Calculated properties

crystal	symmetry	case	lab value	theory	volume [Å³ per atom]
thallium tungstate	P$\bar{1}$	-	-	DFT (r2SCAN)	18.3
Ba$_2$SrH$_4$(CN$_2$)	P4/mbm	-	-	DFT (r2SCAN)	17.8
AlGaGeZr	I$\bar{4}$m2	-	-	DFT (r2SCAN)	17.2
AgHg$_2$Pt$_2$	R$\bar{3}$m	-	-	DFT (PBEsol)	17.6
Bi$_4$Pb$_5$Te$_5$	Imm2	spin-unpolarized	-	r2SCAN+rVV10	34.5
OsRu	P$\bar{6}$m2	-	-	DFT (r2SCAN)	13.8
BiF$_8$In	P2$_1$/c	-	-	HSE06+D3	14.8
HfLi$_2$MgN$_4$Zr	P2/c	-	-	DFT (r2SCAN)	10.6
magnesium zirconate	R3c	-	-	hybrid DFT (HSE06)	11.4
La$_3$Ni$_4$Sm	Pm	-	-	DFT (r2SCAN)	22.1
Pt$_3$Tm	Pm$\bar{3}$m	-	volume = 16.48 Å³/atom (diffraction)	DFT (r2SCAN)	16.7
I$_4$K$_2$Pb	Pbam	-	-	HSEsol	46.6
AsSb$_2$Se$_2$	C2/m	-	-	r2SCAN+D4	26.8
iridium(III) sulfate	Ia$\bar{3}$d	-	-	hybrid DFT (HSE06)	11.8
Cu$_2$GaTi$_3$	Fd$\bar{3}$m	-	-	DFT (r2SCAN)	14.9
As$_8$HPt$_4$	P1	spin-unpolarized	-	DFT (r2SCAN)	17.4